DFT (PBEsol) gives orthorhombic VNbO₂Se₂ (space group Cmmm) a cell volume per atom of 15.3 A^3/atom. DFT (PBE) predicts that In2Ga3P3As2 (space group Cm) (-1.5% biaxial strain in the (100) plane) has a cell volume per atom of 23.6 A^3/atom. SevenNet-0 (machine-learned potential) predicts that monoclinic Lu₂GaAlO₆ (space group Cm) has a cell volume per atom of 12.1 A^3/atom. PET-OMAD-S+D3(BJ) (machine-learned potential) gives monoclinic MgZnW₂O₈ (space group P2) (+1.2% [001] uniaxial strain) a cell volume per atom of 10.8 A^3/atom. PET-OMat-S (machine-learned potential) gives trigonal Pb₃S₂Se (space group P3̄m1) (ε_biax = -3% in the (0001) plane) a cell volume per atom of 27.2 A^3/atom. PET-OMat-S (machine-learned potential) predicts that costibite CoSbS (space group Pmn21) (-3% biaxial strain in the (100) plane) has a cell volume per atom of 16.6 A^3/atom. Experiment gives unstrained CoSbS (Pmn21) a volume of 17.15 Å³/atom (diffraction). DFT (PBEsol) predicts that cubic Ag₂HgSi (space group F4̄3m) has a cell volume per atom of 17.8 A^3/atom. PET-OMat-S (machine-learned potential) gives orthorhombic PdAuBi₈ (space group C222) a cell volume per atom of 29.5 A^3/atom. rVV10 predicts that hexagonal AlB₅As₆ (space group P6̄2m) has a cell volume per atom of 20.6 A^3/atom. r2SCAN meta-GGA gives hexagonal Ba₂Au₂CS (space group P6̄m2) a cell volume per atom of 23.9 A^3/atom. SevenNet-0 (machine-learned potential) gives orthorhombic AgCdVO₄ (space group Pnma) (-3.6% [001] uniaxial strain) a cell volume per atom of 13.9 A^3/atom. Experimentally, unstrained AgCdVO4 (Pnma) has a volume of 13.29 Å³/atom (diffraction). PBE+D3(BJ) predicts that trigonal Cd₂Zn₂S₃Te (space group P3m1) has a cell volume per atom of 24.2 A^3/atom. DFT (PBEsol) predicts that tetragonal CoAgAl₂ (space group P4/mmm) (-1% [001] uniaxial strain) has a cell volume per atom of 13.6 A^3/atom. MACE-MPA-0 (machine-learned potential) predicts that tetragonal yttrium niobate (space group I4̄m2) (ε_biax = +2.4% in the (100) plane) has a cell volume per atom of 15.8 A^3/atom. Experiment gives unstrained YNbO4 (C2/c) a volume of 12.36 Å³/atom (diffraction). DFT-LDA predicts that trigonal CuGeSb₂S₅ (space group P3m1) (ε_biax = +1% in the (0001) plane) has a cell volume per atom of 19.6 A^3/atom. DFT-LDA gives trigonal CoCuIn (space group P3m1) (ε_biax = -0.5% in the (0001) plane) a cell volume per atom of 13.1 A^3/atom.